DFT results

crystal; symmetry; system; experiment; theory; volume per atom [Å³ per atom]
rhombohedral Cr2S3; -; -; -; r²SCAN+rVV10; 16.9
rhombohedral Ca2BeSiS; R-3m, rhombohedral; -; -; r²SCAN; 20.6
NaOs3O9; P-3m1; -; -; r²SCAN; 12.3
orthorhombic ScHfTe4I; Pmm2, orthorhombic; -; -; r²SCAN+rVV10; 33.8
rhombohedral Th5Si4Te3; R3m, rhombohedral; -; -; r²SCAN; 26.4
orthorhombic KSb3O4Cl2; Amm2, orthorhombic; -; -; r²SCAN+rVV10; 17.9
TiO2; Pmmn; -; TiO2 (P42/mnm): volume = 10.39 Å³/atom (diffraction); r²SCAN+D4; 11.1
cubic BaPtP; P213, cubic; -; -; r²SCAN; 23.6
cubic HoAg2Ga; Fm-3m, cubic; -; -; r²SCAN; 19.2
RaPb2As2; R-3m; -; -; r²SCAN+rVV10; 32.7
orthorhombic RbCdScTe3; Cmcm, orthorhombic; -; -; r²SCAN; 34.4
Pb2HfO4; P21/c; -; -; r²SCAN; 18.2
tetragonal NbBe12; I4/mmm, tetragonal; -; -; r²SCAN; 8.7
tetragonal TlYO; P4/nmm, tetragonal; -; -; r²SCAN+rVV10; 20.4
tetragonal Cu7Sb; I4/mmm, tetragonal; -; -; r²SCAN; 12.9
orthorhombic CsCuSe; Cmcm, orthorhombic; -; -; HSE; 43.5
rhombohedral Mg2ScTaO6; R3, rhombohedral; -; -; r²SCAN+rVV10; 10.9
tetragonal AuI2Br; P-421m, tetragonal; no spin; -; r²SCAN+rVV10; 34.3
hexagonal Zr6ReTe2; P-62m, hexagonal; -; -; r²SCAN; 21.9
CaCdGe2O6; R3; -; -; HSE; 11.4
tetragonal SrMg2Al2N4; P4/m, tetragonal; -; -; r²SCAN; 12.3
Cu3VTe3S; R3m; -; -; r²SCAN; 24.1
tetragonal Ag2HgI4; I-42m, tetragonal; -; Ag2HgI4 (I-4): volume = 36.01 Å³/atom (diffraction); r²SCAN; 38.5
Hf2SbN2; P-3m1; -; -; r²SCAN; 16.4
tetragonal LiGaCl4; I-4, tetragonal; -; -; r²SCAN; 27.0
tetragonal LaAsO4; I41/a, tetragonal; -; -; HSE; 13.3
orthorhombic MnF4; Pna21, orthorhombic; -; -; r²SCAN+U; 20.7
tetragonal LiAgO; I4/mmm, tetragonal; -; -; r²SCAN+rVV10; 13.0
AcPaPt2P2; P-3m1; -; -; r²SCAN; 21.0
monoclinic CsSbO2; C2/c, monoclinic; -; -; HSE; 24.8
orthorhombic Bi2SiO5; Cmc21, orthorhombic; -; -; r²SCAN; 14.0
monoclinic BaNiP2; P21/c, monoclinic; -; -; r²SCAN; 22.0